Task: estimate the PBE+D3(BJ) result for HfSnCl$_{8}$ [P2, No. 3] (-4.5% uniaxial strain along [100]).
Answer: distance from Hf to its farthest first-shell neighbor 2.672 Å and ⟨ε$_{⊥}$⟩ 1.583 %

Q: What does PBE+D3(BJ) give for ordered W$_{0.5}$Mo$_{0.5}$Te$_{2}$ [Pm, No. 6]?
A: The distance from molybdenum to the closest atom in its first coordination shell is 2.697 Å and the distance from Mo to its farthest first-shell neighbor is 2.873 Å.

Task: estimate the rigid-ion Morse (force field) result for CaSrTi2O6 [P4mm] (+3% biaxial strain in the (001) plane) (remark: doubtful).
Answer: total energy per atom referenced to zero strain 16.93 meV per atom and mean in-plane stress (negative in compression) 7.325 GPa

Q: What does r2SCAN meta-GGA give for Na2LiS3 [Amm2]?
A: The theoretical bandgap is 0.91 eV.

Task: estimate the DFT (PBEsol) result for cubic Mo$_{4}$GaSe$_{8}$ (-0.5% biaxial strain in the (111) plane).
Answer: volume per atom 19.9 Å³ per atom
Measurements on unstrained Mo4GaSe8 (F-43m) find a volume of 20.20 Å³/atom (65 K, diffraction).

Task: estimate the PBE0 result for Ge$_{2}$Ga$_{2}$O$_{5}$ [P-3m1, No. 164].
Answer: theoretical direct band gap 2.246 eV

Q: What does DFT (PBEsol) give for VPd$_{3}$ [I4/mmm, No. 139]?
A: The electronic density of states near the Fermi level (within about 0.2 eV) is 0.990 states/eV per atom, the spin polarization near the Fermi level is 66.86 % and the highest spin moment of any atom is 0.971 μ_B.

Q: What does optB88-vdW give for AlNbC$_{2}$ [P6$_{3}$mc, No. 186]?
A: The volume per atom is 13.3 Å³ per atom.

Q: What does PET-MAD-S 1.6 (machine-learned potential) give for zincblende PbTe?
A: The volume per atom is 48.1 Å³ per atom.
In the lab, PbTe (Fm-3m) shows a volume of 33.90 Å³/atom (diffraction).

Task: estimate the DFT-LDA result for WSnS$_{4}$ [Pmma, No. 51] (remark: doubtful: it includes the strain energy of another functional's geometry).
Answer: E$_{form}$ -0.45 eV atom⁻¹

Task: estimate the HSE06@PBE result for ordered Cd$_{0.75}$Zn$_{0.25}$Se [P2$_{1}$, No. 4] (+1.5% uniaxial strain along [001]).
Answer: theoretical bandgap 1.54 eV

Q: What does rigid-ion Morse (force field) give for Zr$_{3}$GeO$_{8}$ [Immm, No. 71] (-1% uniaxial strain along [010])?
A: The total energy per atom referenced to zero strain is 1.911 meV per atom and the σ$_{uniaxial}$ (tensile > 0) is -5.177 GPa.

Q: What does PBE+D3(BJ) give for ordered AlP$_{0.8}$As$_{0.2}$ [Imm2, No. 44] (-2% uniaxial strain along [100])?
A: The directional harmonic mean hole mass ⟨1/m$_{h}$*⟩⁻¹ is 0.422 m_e.

Q: What does WC give for InAlO$_{3}$ [R3c, No. 161]?
A: The electron effective mass m* is 0.27 m_e.

Task: estimate the PBE+D3 result for ordered KCl$_{0.75}$Br$_{0.25}$ [R-3m, No. 166].
Answer: E$_{form}$ -2.12 eV atom⁻¹

Q: What does DFT (PBEsol) give for ZrNbGe$_{2}$Si$_{2}$ [C2, No. 5]?
A: The E$_{form}$ is -0.58 eV atom⁻¹.

Task: estimate the DFT (PBEsol) result for YGa2 [P6/mmm].
Answer: bulk modulus B 81 GPa

Task: estimate the DFT (PBEsol) result for NaNbSe$_{2}$ [P6$_{3}$/mmc, No. 194].
Answer: theoretical bandgap 0.48 eV

Q: What does DFT (PBE) give for Al$_{3}$PAs$_{2}$ [Imm2, No. 44] (remark: without LO-TO splitting)?
A: The highest phonon wavenumber at q = 0 (without LO–TO splitting) is 409 cm⁻¹.

Task: estimate the DFT (PBE) result for LiMg [P4/mmm, No. 123].
Answer: (ρλ)_c 10.16 10⁻¹⁶ Ω m²

Q: What does DFT-LDA give for BaSrHfTiO$_{6}$ [Pmmm, No. 47] (remark: doubtful: it includes the strain energy of another functional's geometry)?
A: The E$_{form}$ is -3.58 eV atom⁻¹.

Task: estimate the DFT (PBEsol) result for ZrO$_{2}$ [P4$_{2}$/nmc, No. 137] (+1.6% uniaxial strain along [100], other dimensions held) (remark: without LO-TO splitting).
Answer: highest phonon wavenumber at q = 0 (without LO–TO splitting) 633 cm⁻¹
In experiments on unstrained ZrO2 (tetragonal, P42/nmc), the highest zone-centre phonon is 648 cm⁻¹ (powder, Raman spectroscopy).

Q: What does DFT (PBE) give for Ga2Al2SiO8 [C2/m] (-0.8% biaxial strain in the (001) plane)?
A: The volume per atom is 10.1 Å³ per atom.

Q: What does WC give for Zr$_{2}$MoNb$_{2}$N$_{5}$ [R3m, No. 160]?
A: The volume per atom is 11.0 Å³ per atom.

Q: What does DFT (PBEsol) give for In3Ag5O4 [C2/m]?
A: The volumetric mass density is 7.118 g/cm^3, the average nearest-neighbor distance ⟨d$_{NN}$⟩ is 2.280 Å, the unit-cell parameter a is 10.48 Å, the unit-cell parameter b is 6.241 Å, the cell length c is 7.596 Å and the lattice parameter β (conventional cell) is 117.2 °.

Task: estimate the DFT (PBEsol) result for Hf$_{2}$SSe$_{2}$Te [P3m1, No. 156].
Answer: electronic density of states near the Fermi level (within about 0.2 eV) 0.202 states/eV per atom

Task: estimate the r2SCAN meta-GGA result for In$_{2}$Ga$_{5}$As$_{7}$ [P1, No. 1] (+2.4% biaxial strain in the (100) plane).
Answer: volume per atom 25.1 Å³ per atom

Task: estimate the optB88-vdW result for SnPb4SSe4 [C2/m] (remark: doubtful).
Answer: directional harmonic mean hole mass ⟨1/m$_{h}$*⟩⁻¹ 0.123 m_e

Task: estimate the PBE+D3(BJ) result for Hf$_{3}$ZrS$_{3}$Se$_{5}$ [P3m1, No. 156] (+3.6% biaxial strain in the (0001) plane, other dimensions held).
Answer: electron effective mass m* 0.59 m_e

Task: estimate the DFT (PBE) result for CaTaCo5Ni5 [Cmm2].
Answer: magnetization M 0.64 μB/atom

Task: estimate the DFT (PBEsol) result for H$_{4}$MgO$_{2}$Cl$_{2}$ [C2/m, No. 12].
Answer: bulk modulus B 22 GPa

Q: What does CHGNet 0.3.0 (machine-learned potential) give for La$_{2}$MnAlO$_{6}$ [P4/mmm, No. 123]?
A: The elastic tensor component C$_{44}$ is 76.19 GPa, the polycrystalline Poisson's ratio ν (Hill average) is 0.331, the longitudinal acoustic velocity (polycrystalline average) is 6.526 km s⁻¹, the transverse wave speed c$_{T}$ in a polycrystalline solid is 3.279 km s⁻¹ and the Debye characteristic temperature from elastic data is 482.6 K.